First-principles data

CdPbSe2 (cadmium lead selenide) (P4mm, no. 99)
functional: SCAN
density of states within about 0.2 eV of the Fermi energy: 0.127 states/eV per atom

ordered Hg0.5Zn0.5S0.75Se0.25 (P3m1, no. 156)
functional: Stillinger-Weber (force field)
volume per atom: 23.0 Å^3/atom

PdCoB (palladium cobalt boride) (Fmmm, no. 69)
functional: PBEsol
net magnetic moment μ: 0.35 μB per atom

InTe, sheet
functional: PBE
electron affinity χ: 3.90 eV

Cu2MgWO6 (copper magnesium tungsten oxide) (R3, no. 146)
functional: PBE+U
net magnetic moment μ: 0.20 μB per atom

Na-Ga compound NaGa2 (I4/mmm, no. 139)
functional: MACE-MPA-0 (machine-learned potential)
remark: doubtful: it relaxed to a cell whose proportions differ from the given one's by over 8%
bulk modulus K: 26 GPa

Hf2ZrN2 (hafnium zirconium nitride) (R-3m, no. 166), (10-10) in-plane biaxial strain of +2.4%, no out-of-plane cell relaxation
functional: PBE
density of states within about 0.2 eV of the Fermi energy: 0.401 states/eV per atom
total energy per atom referenced to zero strain: 23.83 meV per atom
average of the two in-plane principal stresses (tension taken as positive): 10.71 GPa

aluminum nitride (P63/mmc, no. 194)
functional: rVV10
volume per atom: 15.8 Å^3/atom
lab value: AlN (P63mc): volume 10.43 Å³/atom (diffraction)

In4P3Sb (Cm)
functional: PET-OMat-S (machine-learned potential)
lowest q = 0 optical phonon frequency ν_opt (minus sign if imaginary): 38.99 cm^-1

SbAlPAs (P3m1, no. 156)
functional: PBE+D3(BJ)
formation enthalpy: -0.03 eV per atom

ordered Sn0.25Si1.25Ge0.5C (P3m1, no. 156)
functional: LDA
density of states within about 0.4 eV of the Fermi energy: 0.154 states/eV per atom

MnZnPCl, sheet
functional: r2SCAN
remark: not the ground state; doubtful
ionization potential (IP): 4.72 eV